Computed values

Compound; Symmetry; System; experiment; Functional; Remark; Result
LuNi4Ga2Al; R-3m; (10-10) in-plane biaxial strain of +0.5%; -; PBEsol; -; "density of states within about 0.2 eV of the Fermi energy 0.493 states/eV per atom; E(ε) − E(0) 0.388 meV per atom; average in-plane stress (tensile positive) 0.911 GPa"
Pt3Ag7; C2/m; -; -; EAM (force field); -; V/N 15.8 Å^3/atom
ordered Mg0.25Zn0.75S0.5Se0.5; Pmm2; in the CdZn3S2Se2 lattice; -; LDA; -; calculated smallest valence-to-conduction band gap at the same k-point 1.855 eV
ordered Hf0.5Ti0.5MoSi4; P2; -; -; SevenNet-0 (machine-learned potential); -; V/N 14.4 Å^3/atom
LiPtPd2; P4/mmm; -; -; LDA; -; calculated VBM–CBM gap 0.00 eV
Ni2Ag2In5Bi; P3m1; -; -; optB88-vdW; -; calculated VBM–CBM gap 0.00 eV
Co2PtAl3; Cmmm; -; -; HSE06; -; V/N 12.3 Å^3/atom
LaY4AlO9; Cm; -; -; r2SCAN; -; mean distance d_avg of the 6 nearest atoms from the Al site 2.311 angstrom
C2H7N3O2; P-1; (010) in-plane biaxial strain of +1.2%; unstrained C2H7N3O2 (P-1): volume 7.98 Å³/atom (293 K, diffraction); MACE-MPA-0+D3(BJ) (machine-learned potential); -; V/N 8.8 Å^3/atom
ordered Mg0.25Hg0.5Zn0.25Te; P-4m2; under uniaxial strain of +1% in the [001] direction, other dimensions fixed; -; PBEsol; -; calculated smallest valence-to-conduction band gap at the same k-point 0.294 eV
SrGa2P2; P63/mmc; -; -; r2SCAN; -; V/N 22.4 Å^3/atom
ordered In0.25Al0.75As0.25Sb0.75; P3m1; in the GaAl3AsSb3 lattice; -; r2SCAN; -; "⟨dNN⟩ 2.578 angstrom; mean distance d_avg of the 4 nearest atoms from the In site 2.663 angstrom"
Rb4Al5In; Imm2; +1% biaxial strain in the (001) plane; -; r2SCAN; -; "lattice parameter along the a axis 6.475 angstrom; length of lattice vector b 16.04 angstrom; c-axis length 6.520 angstrom; crystallographic density Dx 2.902 g cm⁻³; ⟨dNN⟩ 3.066 angstrom; minimum first-shell coordination distance d_min of In 2.720 angstrom"
Fe2CoGe; P4/mmm; -; -; HSE06; -; calculated VBM–CBM gap 0.00 eV
LiAlSe2; I-42d; under uniaxial strain of -2.4% in the [100] direction, other dimensions fixed; -; r2SCAN; -; effective mass of electrons 0.39 m₀
InGaMgO4; R3m; -; -; optB88-vdW; doubtful; mh* (harmonic average over directions) 2.921 m₀
MnFe6Co; Pmm2; -; -; r2SCAN; -; calculated VBM–CBM gap 0.00 eV
V2GaS4; I41/amd; [110] axis strained uniaxially by -1%; -; PET-OMat-S (machine-learned potential); -; V/N 18.5 Å^3/atom
Sc5OsPd4; P4/mmm; -; -; MS0; -; ΔEf -0.88 eV/atom
C4H10; P21/c; at 2 GPa; -; mTASK; -; effective mass of electrons 1.36 m₀
SnZnS2; P63mc; in the SnZnSe2 lattice; -; rev-vdW-DF2; -; calculated smallest valence-to-conduction band gap at the same k-point 1.199 eV
Hf5Cr2N3; R-3m; -; -; PBEsol; -; total magnetic moment per atom 0.38 μB per atom
C6H18Cr2N12; R-3; under uniaxial strain of +1.6% in the [1-100] direction, other dimensions fixed; -; HSE06; -; total magnetic moment per atom 0.16 μB per atom
PbSrPBr; R3m; -; -; rev-vdW-DF2; -; effective mass of electrons 0.26 m₀